Ga2Ir3Nb (P4/mmm), pressure: 5 GPa; DFT (PBEsol); volume: 14.1 Å³ per atom
TaSe2 (tantalum diselenide) (R-3m), +1.6% biaxial strain in (0001), no Poisson relaxation; OFR2; density of states within about 0.2 eV of the Fermi level: 0.613 states/eV per atom; mean Fermi velocity: 4.436 10⁵ m/s
UPt2Sn (P63/mmc); WC; density of states within about 0.2 eV of the Fermi level: 1.607 states/eV per atom; spin polarisation near the Fermi level: 45.77 %; largest spin moment on one atom: 1.235 μB
Au3NiW (C2/c); DFT (PBEsol); energy of formation: 0.27 eV per atom
AgCrP2S6 (silver chromium thiophosphate) (P2/c), uniaxial [001] strain of +1.2%; r²SCAN+rVV10 (remark: not the ground state); lattice constant a: 6.768 Å; lattice constant b: 10.52 Å; lattice constant c: 5.985 Å; density: 3.366 g/cm³; mean distance to the nearest neighbour: 2.123 Å; shortest distance from Cr to its first shell of neighbours: 2.424 Å [lab value: AgCrP2S6 (P2/c): a = 6.747, b = 10.633, c = 5.886 Å (single crystal, 300 K, single-crystal X-ray diffraction, on the paper's own axes)]
Co4Ge3Ti (I4/mmm), +1.2% (001) biaxial strain; PBEsol+DMFT; largest lasting moment of a d shell in the paramagnet: 0.363 μB; largest instantaneous moment of a d shell: 1.579 μB; mass enhancement of the quasiparticles: 1.616
Cl6Hf2K (P-31m); DFT-LDA; volume: 25.5 Å³ per atom
PdNi2InSb (P3m1), +2% biaxial strain in the (0001) plane; r2SCAN meta-GGA; volume: 16.8 Å³ per atom